Simulation summary

compound & symmetry & method & result & measured \\
\hline
chromium trioxide (CrO3) & Ama2, orthorhombic & HSE & calculated Eg (direct) 3.49 eV & optical gap = 2.0 eV \\
Ba3ZnNb2O9 & P-3m1 & HSE & calculated Eg (direct) 4.57 eV & - \\
BaGeS3 & P21/c & HSE & calculated Eg (direct) 3.62 eV; calculated band gap with SOC 3.46 eV & - \\
NiTeO4 & P2_1/c, monoclinic & r2SCANh & calculated Eg (direct) 2.34 eV; density 6.38 g/cm^3; decomposition energy ΔEd (compound minus competing phases) -56 meV atom⁻¹ & - \\
CdMg2Se3 & Cc, monoclinic & HSE & calculated Eg (direct) 2.84 eV; calculated band gap with SOC 2.71 eV & - \\
GdGaO3 & Pnma & PBE0 & calculated Eg (direct) 6.45 eV; calculated band gap with SOC 6.44 eV; density 8.14 g/cm^3; decomposition energy ΔEd (compound minus competing phases) 39 meV atom⁻¹ & - \\
LiGeSe2 & P-1 & HSE & calculated Eg (direct) 2.12 eV; calculated band gap with SOC 2.05 eV & band gap = 2.08 eV (UV-visible-NIR diffuse reflectance) \\
forsterite (magnesium orthosilicate) & - & HSE & calculated Eg (direct) 6.70 eV & band gap = 8.8 eV (forsterite, olivine, approximate) \\
Lu4Ca3O9 & R32, rhombohedral & r²SCAN & calculated Eg (direct) 3.91 eV & - \\
ordered ZnSe0.25S0.75 & I-42m, tetragonal & HSE & calculated Eg (direct) 3.09 eV; calculated band gap with SOC 3.03 eV & - \\
Ag2GaAlS4 & I-4 & HSEsol & calculated Eg (direct) 2.64 eV; density 4.39 g/cm^3; decomposition energy ΔEd (compound minus competing phases) 1 meV atom⁻¹ & - \\
ZnWO4 & P2/c & HSE & calculated Eg (direct) 4.44 eV; calculated band gap with SOC 4.41 eV & - \\
NaLa2C3O9F & P-6m2, hexagonal & HSE & calculated Eg (direct) 6.01 eV & - \\
chalcopyrite SnBeAs2 & - & HSE & calculated Eg (direct) 1.51 eV; calculated band gap with SOC 1.19 eV & - \\
barium dititanate (BaTi2O5) & C2, monoclinic & HSE & calculated Eg (direct) 4.21 eV; calculated band gap with SOC 3.68 eV & band gap = 3.4 eV (single crystal, optical absorption edge) \\
zincblende cadmium sulfide & F-43m, cubic & HSE & calculated Eg (direct) 2.11 eV; calculated band gap with SOC 2.08 eV & band gap = 2.37 eV (zincblende), band gap = 2.42 eV (sphalerite, 298 K) \\
ZrTl2O3 & Pnma, orthorhombic & HSE & calculated Eg (direct) 2.64 eV & - \\
SnHfO4 & Cmmm, orthorhombic & HSE & calculated Eg (direct) 4.12 eV; calculated band gap with SOC 4.12 eV & - \\
Ga3AlP4 & I-42m & HSE & calculated Eg (direct) 2.29 eV & - \\
Zr3GeO8 & I-42m, tetragonal & HSE & calculated Eg (direct) 5.93 eV & - \\
PdSe2O5 & C2/c, monoclinic & HSE & calculated Eg (direct) 2.86 eV; calculated band gap with SOC 2.85 eV & - \\
LiSi2N3 & Cmc21 & r2SCAN+rVV10 & calculated Eg (direct) 6.17 eV & - \\
ordered Mg0.5Zn0.5S & I-42d, tetragonal & HSE & calculated Eg (direct) 3.94 eV & - \\
Ta2Ba3O8 & R-3m, rhombohedral & HSE & calculated Eg (direct) 6.11 eV & - \\